trigonal InGa2P3 (space group #156)
functional: PET-OMAD-S+D3(BJ) (machine-learned potential)
volume: 21 Å^3/atom

tetragonal GeO2 (space group #141)
functional: SevenNet-l3i5+D3(BJ) (machine-learned potential)
volume: 11 Å^3/atom
experiment: GeO2 (P42/mnm): volume = 9.20 Å³/atom (diffraction)

V2CuSi4 (space group Cmcm)
functional: DFT-PBE
volume: 13 Å^3/atom

rhombohedral Sc2InHf2N5 (space group #166), under 3 GPa pressure
functional: DFT-PBE
volume: 13 Å^3/atom

trigonal CoNiSbI (space group #156)
functional: DFT-PBEsol
volume: 18 Å^3/atom

Mg3Sb2 (space group P-3m1), +0.8% uniaxial strain along [0001]
functional: DFT-PBEsol
volume: 26 Å^3/atom
experiment: unstrained Mg3Sb2 (P-3m1): volume = 26.18 Å³/atom (diffraction)

CaMgPt6O8 (space group Pm-3)
functional: DFT (LDA)
volume: 12 Å^3/atom

orthorhombic ordered Sn0.1Ge0.9 (space group #44)
functional: PET-OMat-S (machine-learned potential)
volume: 25 Å^3/atom

trigonal NbMoSe3Te (space group #156), +1.6% isotropic strain within the (0001) plane
functional: PBE+D3(BJ)
volume: 22 Å^3/atom

monoclinic Ag5CuIn2 (space group #6)
functional: PET-MAD-S 1.6 (machine-learned potential)
volume: 18 Å^3/atom

stannite-type CuZn2GaSe4
functional: DFT-PBE
volume: 23 Å^3/atom

monoclinic Ta3Nb3C2N4 (space group #8), under 2.5 GPa pressure
functional: DFT-PBEsol
volume: 11 Å^3/atom

monoclinic InGaO3 (space group #12)
functional: MACE-MPA-0 (machine-learned potential)
volume: 12 Å^3/atom
experiment: InGaO3 (P63/mmc): volume = 11.42 Å³/atom (diffraction)

orthorhombic Na2PbO2 (space group #19)
functional: SevenNet-l3i5+D3(BJ) (machine-learned potential)
volume: 16 Å^3/atom

Ba2ZrTiO6 (space group Pmm2), at 9 GPa
functional: MACE-MPA-0 (machine-learned potential)
volume: 14 Å^3/atom

orthorhombic SrRuSe3 (space group #74)
functional: DFT-PBEsol
volume: 22 Å^3/atom

tetragonal LuYGa2O6 (space group #123)
functional: DFT-PBE
volume: 11 Å^3/atom

tetragonal ordered AlSb0.8As0.2 (space group #82)
functional: DFT-PBE
volume: 29 Å^3/atom

zinc-blende Sn0.5Ge0.5
functional: DFT-PBE
volume: 30 Å^3/atom

monoclinic ordered Mg0.4Zn0.6O (space group #8)
functional: DFT-PBEsol
volume: 12 Å^3/atom

tetragonal La2Ag4MgIn (space group #123)
functional: DFT (r2SCAN)
volume: 24 Å^3/atom

cubic WNb (space group #221), under 4 GPa pressure
functional: LAK
volume: 17 Å^3/atom

rhombohedral Na2TaNbO6 (space group #146), +1.5% isotropic strain within the (0001) plane
functional: DFT-PBE
volume: 14 Å^3/atom

tetragonal Al3PAs2 (space group #119), uniaxial strain ∥ [100]: +2.25%
functional: GFN1-xTB (tight binding)
volume: 22 Å^3/atom